SrCO3 in R3m by HSE06 → mean atomic volume 13.1 A^3/atom [measured: SrCO3 (Pnma): volume = 12.84 Å³/atom (diffraction)]
TiMnRhGe in F-43m, +1.6% biaxial strain in the (001) plane by LDA → mean atomic volume 12.8 A^3/atom
LiMg3Zn6Al2 in R3m by r2SCAN → formation energy from the elements -0.13 eV/atom
YNi2SiP in I4mm by r2SCAN → electronic density of states near the Fermi level (within about 0.2 eV) 0.408 states/eV per atom
rhombohedral ZnHg2MgSe4 in R3m, no. 160, +1.6% [0001] uniaxial strain by HSE06 → calculated minimum direct band gap 0.894 eV
trigonal In2CdNi9 in P-3m1, no. 164, same cell size and shape as Pt9CdIn2 by LDA → magnetic moment 0.25 Bohr magnetons per atom
tetragonal InAlPBi in P-4m2, no. 115 by r2SCAN → calculated bandgap energy 0.00 eV
cubic InCu4Mn in F-43m, no. 216, +1% [110] uniaxial strain by r2SCAN → magnetic moment 0.71 Bohr magnetons per atom
Nb3Au2 in I4/mmm, +1.2% biaxial strain in the (001) plane by r2SCAN → unit-cell parameter a 3.443 Å, cell parameter along the c axis 15.12 Å, density ρ 12.47 g/cm³, ⟨dNN⟩ 2.861 Å, min. Nb–1NN distance 2.858 Å, maximum first-shell Nb–neighbour separation r_max 3.443 Å [measured: unstrained Nb3Au2 (I4/mmm): a = 3.38, c = 15.18 Å (diffraction)]
tetragonal SnMg3Se4 in P4/mmm, no. 123 by PBEsol → formation energy from the elements -1.00 eV/atom
Mg3Zn3S2Se4 in Cm, on the lattice of Cd3Zn3S2Se4 by PBEsol → ε(0) 8.9
tetragonal Zn3S2Se in I-4m2, no. 119, -1.5% equibiaxial strain in (100), other strain components zero by PBEsol → E_strain 6.357 meV atom⁻¹, average of the two in-plane principal stresses (tension taken as positive) -2.805 GPa